Calculated properties

| Compound | Space group | Method | Remark | Result | lab value |
|---|---|---|---|---|---|
| tungsten | - | LAK | - | mean atomic volume 16.5 A^3/atom | volume = 15.85 Å³/atom (diffraction) |
| RhCo | #227 | PBE | doubtful: it includes the strain energy of another functional's geometry | formation energy from the elements 0.09 eV per atom | - |
| Ga$_{7}$N$_{2}$P$_{3}$As$_{2}$ | #8 | LDA | - | electron band mass 0.07 m₀ | - |
| CdMnO$_{2}$ | #47 | PBE | - | mean atomic volume 12.5 A^3/atom | - |